First-principles data

* rhombohedral antimony (R-3m), -2.4% (0001) biaxial strain: DFT (LDA) average Fermi velocity 6.922 10⁵ m/s, energy difference ΔE with respect to the unstrained lattice 9.854 meV/atom, average in-plane stress (tensile positive) -2.012 GPa
* L21 Co2FeSi: DFT (PBE) average Fermi velocity 2.852 10⁵ m/s, largest on-site spin moment 2.773 μ_B [lab value: ordered moment 2.6 μB (L2_1 full Heusler, for Fe, 300 K, XMCD at L2)]
* rhombohedral BiGeMgP (R3m), at the lattice parameters of MgGePSb: vdW-DF-cx (remark: doubtful) average Fermi velocity 3.624 10⁵ m/s
* Ti2Ag (I4/mmm), on the lattice of Zr2Ag: AM05 average Fermi velocity 3.123 10⁵ m/s
* hexagonal NbP2Ta (P-6m2), +2.25% (0001) biaxial strain: revPBE average Fermi velocity 3.518 10⁵ m/s
* orthorhombic SiTa2Zn (Pmmm), at the lattice parameters of Ta2ZnGe: RPBE (remark: doubtful) average Fermi velocity 5.357 10⁵ m/s
* Au3In (P-6m2): DFT (r2SCAN) (remark: doubtful) average Fermi velocity 10.99 10⁵ m/s
* hexagonal zirconium nitride (P63/mmc), relaxed from P63/mmc: DFT (PBEsol) (remark: doubtful) average Fermi velocity 4.724 10⁵ m/s